First-principles data

Within r²SCAN, Ti₄NbCo₅ [P4/mmm, #123] (at 4.5 GPa) is found to have an electronic density of states near the Fermi level (within about 0.2 eV) of 0.582 states/eV per atom, a spin polarization ratio near the Fermi energy of 63.15 % and a largest on-site spin moment of 1.527 μB.
Ca2HfVN4 [P2/m] (on the lattice of Ca2HfTaN4) was studied in BEEF-vdW (remark: doubtful: the cells may be in different spin or electronic states, so their differences needn't come from the stated change), where its electronic density of states near the Fermi level (within about 0.2 eV) equals 0.391 states/eV per atom.
Within optPBE-vdW, B2 TiRh [Pm3̄m, #221] is found to have an electronic density of states near the Fermi level (within about 0.2 eV) of 1.481 states/eV per atom and an average Fermi velocity of 3.355 10⁵ m/s.
TiTa₄ [R3̄m, #166] (-3.6% biaxial strain in the (0001) plane, other dimensions held) was studied in PBEsol, where its electronic density of states near the Fermi level (within about 0.2 eV) equals 1.482 states/eV per atom, its E_strain equals 65.31 meV/atom and its avg. in-plane stress (+ = tension) equals -17.77 GPa.
Within r²SCAN+D3(BJ), 1T-TiSe2 [P-3m1] (-1.2% uniaxial strain along [1-100]) is found to have an electronic density of states near the Fermi level (within about 0.2 eV) of 0.236 states/eV per atom, an average Fermi velocity of 3.469 10⁵ m/s, an E_strain of 1.165 meV/atom and a longitudinal stress in uniaxial tension (+) or compression (−) of -1.421 GPa.
Within vdW-DF-C09, TaAg₃Zn₂ [P4/mmm, #123] is found to have an electronic density of states near the Fermi level (within about 0.2 eV) of 0.405 states/eV per atom.
Within AM05, Zr₂GaBi₃ [P4̄m2, #115] is found to have an electronic density of states near the Fermi level (within about 0.2 eV) of 0.460 states/eV per atom.
WC-type MoP (+1.5% shear strain between [0001] and [11-20]) was studied in r²SCAN, where its electronic density of states near the Fermi level (within about 0.2 eV) equals 0.376 states/eV per atom, its average Fermi velocity equals 6.361 10⁵ m/s, its orientationally averaged unscreened plasma frequency equals 5.489 eV, its product of resistivity and electron mean free path, averaged over directions equals 11.53 10⁻¹⁶ Ω m², its E_strain equals 1.744 meV/atom and its shear stress equals 2.602 GPa.
Within optB86b-vdW, HfAu4Zn3 [P4/mmm] is found to have an electronic density of states near the Fermi level (within about 0.2 eV) of 0.415 states/eV per atom.
LaGa₂ [P6/mmm, #191] was studied in PBEsol, where its electronic density of states near the Fermi level (within about 0.2 eV) equals 0.573 states/eV per atom, its average Fermi velocity equals 4.438 10⁵ m/s, its orientationally averaged unscreened plasma frequency equals 3.897 eV, its bare in-plane plasma frequency ω_p,ab equals 4.127 eV, its intraband plasma energy for polarisation parallel to the c axis equals 3.392 eV and its product of resistivity and electron mean free path, averaged over directions equals 16.87 10⁻¹⁶ Ω m².
Within r²SCAN, Ca₄Au [Pm3̄m, #221] is found to have an electronic density of states near the Fermi level (within about 0.2 eV) of 0.949 states/eV per atom, an orientationally averaged unscreened plasma frequency of 3.554 eV and a product of resistivity and electron mean free path, averaged over directions of 20.65 10⁻¹⁶ Ω m².
Within PBEsol, WCoPt [Imm2] (+2% uniaxial strain along [010], other dimensions held) is found to have an electronic density of states near the Fermi level (within about 0.2 eV) of 0.825 states/eV per atom, an average Fermi velocity of 3.870 10⁵ m/s, an E_strain of 6.820 meV/atom and a longitudinal stress in uniaxial tension (+) or compression (−) of 7.960 GPa.
Within r²SCAN, La₅Si [Cmmm, #65] is found to have an electronic density of states near the Fermi level (within about 0.2 eV) of 1.242 states/eV per atom, an orientationally averaged unscreened plasma frequency of 3.790 eV and a product of resistivity and electron mean free path, averaged over directions of 13.56 10⁻¹⁶ Ω m².
Within LDA, L12 PtNi₃ [Pm3̄m, #221] is found to have an electronic density of states near the Fermi level (within about 0.2 eV) of 1.688 states/eV per atom, an average Fermi velocity of 2.501 10⁵ m/s, a spin polarization ratio near the Fermi energy of -52.25 % and a largest on-site spin moment of 0.605 μB.
Within PBEsol, CrB-type VB [Cmcm] (-0.8% uniaxial strain along [010]) is found to have an electronic density of states near the Fermi level (within about 0.2 eV) of 0.299 states/eV per atom, an average Fermi velocity of 4.018 10⁵ m/s, an E_strain of 1.172 meV/atom and a longitudinal stress in uniaxial tension (+) or compression (−) of -5.330 GPa.
Within LDA, Si3C [R3m] (at 5 GPa) is found to have an electronic density of states near the Fermi level (within about 0.2 eV) of 0.228 states/eV per atom and an average Fermi velocity of 8.669 10⁵ m/s.
Within r²SCAN-L, Nb₃Pt₂ [I4/mmm, #139] is found to have an electronic density of states near the Fermi level (within about 0.2 eV) of 0.740 states/eV per atom.
Within PBEsol, Au4AgSn3 [Pmm2] (+1% uniaxial strain along [001]) is found to have an electronic density of states near the Fermi level (within about 0.2 eV) of 0.386 states/eV per atom.
Within HSE06, Rh4Ni [I4/m] (at 10 GPa) is found to have an electronic density of states near the Fermi level (within about 0.2 eV) of 0.964 states/eV per atom.
Within r²SCAN, TiRu₂ [Fd3̄m, #227] is found to have an electronic density of states near the Fermi level (within about 0.2 eV) of 1.181 states/eV per atom.
AlCo3Ge2 [P6/mmm] (on the lattice of SnCo3Ge2) was studied in HSE03, where its electronic density of states near the Fermi level (within about 0.2 eV) equals 0.270 states/eV per atom, its spin polarization ratio near the Fermi energy equals -18.08 % and its largest on-site spin moment equals 0.625 μB.
TaNi6Cd [P4/mmm] was studied in LDA, where its electronic density of states near the Fermi level (within about 0.2 eV) equals 0.816 states/eV per atom.
Within SG4, rocksalt ZrC (+1% uniaxial strain along [111]) is found to have an electronic density of states near the Fermi level (within about 0.2 eV) of 0.153 states/eV per atom, an average Fermi velocity of 5.440 10⁵ m/s, an E_strain of 1.513 meV/atom and a longitudinal stress in uniaxial tension (+) or compression (−) of 3.867 GPa.
VPdNi₂Ge₂ [P4mm, #99] was studied in r²SCAN+SOC, where its electronic density of states near the Fermi level (within about 0.2 eV) equals 0.864 states/eV per atom.
Within r²SCAN+SOC, LaYBi2 [R-3m] (+0.5% biaxial strain in the (10-10) plane) is found to have an electronic density of states near the Fermi level (within about 0.2 eV) of 0.151 states/eV per atom, an average Fermi velocity of 6.052 10⁵ m/s, an E_strain of 0.495 meV/atom and an avg. in-plane stress (+ = tension) of 0.466 GPa.
Within AM05, Ti₂HfSn [Cmcm, #63] (on the lattice of Ti2TaSn) is found to have an electronic density of states near the Fermi level (within about 0.2 eV) of 0.720 states/eV per atom.
Within HSE06, MgHfIr₂ [Fm3̄m, #225] (on the lattice of MgTiIr2) is found to have an electronic density of states near the Fermi level (within about 0.2 eV) of 0.021 states/eV per atom.
Co2FeAl [Fm-3m] (-3.6% uniaxial strain along [001]) was studied in PBEsol+SOC, where its electronic density of states near the Fermi level (within about 0.2 eV) equals 0.333 states/eV per atom, its largest on-site spin moment equals 2.688 μB and its largest single-atom μ_orb (magnitude) equals 0.051 μB. When CoFe0.5Al0.5 (Pm-3m) is measured, the ordered moment is 2.68 μB (film, 10 nm, for Fe, 300 K, XMCD sum rules).
fct CoPt (+2% uniaxial strain along [001], other dimensions held) was studied in optB88-vdW, where its electronic density of states near the Fermi level (within about 0.2 eV) equals 1.146 states/eV per atom, its average Fermi velocity equals 3.791 10⁵ m/s, its spin polarization ratio near the Fermi energy equals -64.63 %, its largest on-site spin moment equals 1.866 μB, its E_strain equals 4.921 meV/atom and its longitudinal stress in uniaxial tension (+) or compression (−) equals 5.731 GPa. Measurements on CoPt (P4/mmm) find an ordered moment of 1.7 μB (for Co, on a powder).
PdNb2Te6 [C2/m] was studied in optB88-vdW, where its electronic density of states near the Fermi level (within about 0.2 eV) equals 0.296 states/eV per atom.
Hf₂GeN [P6₃/mmc, #194] (+2.4% biaxial strain in the (0001) plane) was studied in rev-vdW-DF2, where its electronic density of states near the Fermi level (within about 0.2 eV) equals 0.402 states/eV per atom and its avg. in-plane stress (+ = tension) equals 4.428 GPa.
CaTiCu₂Ge [I4̄m2, #119] (on the lattice of CaTiIr2Ge) was studied in LDA, where its electronic density of states near the Fermi level (within about 0.2 eV) equals 0.560 states/eV per atom.